Calculated properties

We ran HSE on skutterudite IrSb3 (lattice parameters set to CoSb3 values) and found that its calculated band-gap energy is 0.99 eV.
We ran LDA on cubic perovskite CsCdF3 in Pm-3m (-2.4% biaxial strain in the (001) plane, other dimensions held) (remark: doubtful) and found that its directional harmonic mean hole mass ⟨1/m_h*⟩⁻¹ is 0.876 m_0.
When ordered InP0.5As0.5 in Pmm2 (+1.5% (001) biaxial strain) is calculated with GGA-PBEsol, the longest P bond length in the first coordination shell is 2.575 Å and the out-of-plane strain ε_⊥ for the (001) orientation is -1.674 %.
We ran r²SCAN on ordered PbS0.5Se0.5 in C2/m (+1% (001) biaxial strain) and found that its energy relative to the unstrained structure is 1.720 meV atom⁻¹ and its average in-plane stress (tensile positive) is 1.005 GPa.
When the yttrium gallium nitride YGa2N3 in Cmcm is calculated with HSE, the calculated smallest valence-to-conduction band gap at the same k-point is 1.734 eV.
We ran GGA-PBEsol on wurtzite AlSb (input geometry: Cmc2_1, No. 36) and found that its atomic volume is 30.2 Å³ per atom. As measured, AlSb (F-43m) has a volume of 28.86 Å³/atom (diffraction).
When ScBi2SbSe6 in R3m is calculated with PBE+D3(BJ), the CBM effective mass is 0.20 m_0.
When Co2OS in P3m1 is calculated with GGA-PBEsol, the lattice parameter a is 3.163 Å, the lattice constant c is 5.571 Å, the density is 5.710 g/cm³ and the mean nearest-neighbour (NN) spacing is 1.947 Å.
We ran WC on Co2Ni2SiGe in P3m1 and found that its electronic density of states near the Fermi level (within about 0.2 eV) is 0.791 states/eV per atom and its maximum atom-resolved spin moment is 0.000 μB.
We ran r²SCAN+D3(BJ) on BiIr2NbS8 in Pmn21 (-1% biaxial strain in the (001) plane) and found that its energy relative to the unstrained structure is 2.656 meV atom⁻¹ and its average in-plane stress (tensile positive) is -2.099 GPa.
When the strontium hafnium zirconium oxide Sr2HfZrO6 in Pmm2 (at a pressure of 12 GPa) is calculated with GGA-PBEsol, the atomic volume is 13.1 Å³ per atom.
When NiCuAl5 intermetallic in Cm is calculated with r²SCAN, the electronic density of states near the Fermi level (within about 0.2 eV) is 0.317 states/eV per atom.
We ran GGA-PBEsol on ZrTiO2S2 in Cmmm and found that its atomic volume is 15.3 Å³ per atom.
When rutile SnO2 in P42/mnm is calculated with GGA-PBE, the atomic volume is 12.6 Å³ per atom. Experiment gives it a volume of 11.92 Å³/atom (diffraction).
We ran MACE-MPA-0 (machine-learned potential) on EuZnSi in Immm and found that its G_Hill is 34.91 GPa, its VRH Young's modulus is 86.07 GPa, its Poisson's ratio ν_H in the Hill approximation is 0.233, its aggregate compressional wave velocity V_P is 4.060 km/s, its speed of sound (shear waves, polycrystal) is 2.396 km/s and its Θ_D (elastic) is 280.6 K.
We ran GGA-PBE on Ag2PdSn intermetallic in Pm (ε_[100] = +0.8%, uniaxial) and found that its atomic volume is 18.3 Å³ per atom.